DFT results

Formula	Space group	Case	Method	Result	observed
CoCuNb2	No. 123	under uniaxial strain of -1% in the [110] direction	MACE-MPA-0 (machine-learned potential)	atomic volume 15 Å³ per atom	-
BaFCl	No. 216	at 8 GPa	PBE0	computed min. direct gap 8.973 eV	-
CuPt-ordered Ga2PAs	R3m	-1.5% biaxial strain in the (11-20) plane	PBEsol	energy relative to the unstrained structure 5.110 meV per atom; average in-plane stress (tensile positive) -2.593 GPa	-
NbInBa2O6	No. 123	-	revPBE	directionally averaged hole effective mass (harmonic mean) 0.661 mₑ	-
PtNi7Si4	P-3m1	at 5 GPa	MS2	computed VBM–CBM gap 0.0 eV	-
AlBP2	No. 187	-	PBE+D3(BJ)	atomic volume 19 Å³ per atom	-
CaTi4Se8	R-3m	-	MACE-MPA-0 (machine-learned potential)	formation energy from the elements -1.3 eV/atom	-
chalcopyrite GaCuSe2	No. 122	biaxially strained by +1.6% in the (001) plane	PET-OMAD-S (machine-learned potential)	energy relative to the unstrained structure 2.532 meV per atom; average in-plane stress (tensile positive) 1.191 GPa	-
Ti3Cu3Ga2B	Amm2	-	PBEsol	density of electronic states g(E) within roughly 0.2 eV on either side of the Fermi level 0.691 states/eV per atom	-
TlMg2Li	No. 225	-	PET-OMAD-S (machine-learned potential)	atomic volume 21 Å³ per atom	volume = 19.97 Å³/atom (diffraction)
B2 AuZn	Pm-3m	-1.2% biaxial strain in the (001) plane	SevenNet-0 (machine-learned potential)	atomic volume 16 Å³ per atom	unstrained AuZn (Pm-3m): volume = 15.58 Å³/atom (diffraction)
ordered In0.5Al0.5P	No. 115	biaxially strained by +1% in the (001) plane	PBE	atomic volume 24 Å³ per atom	-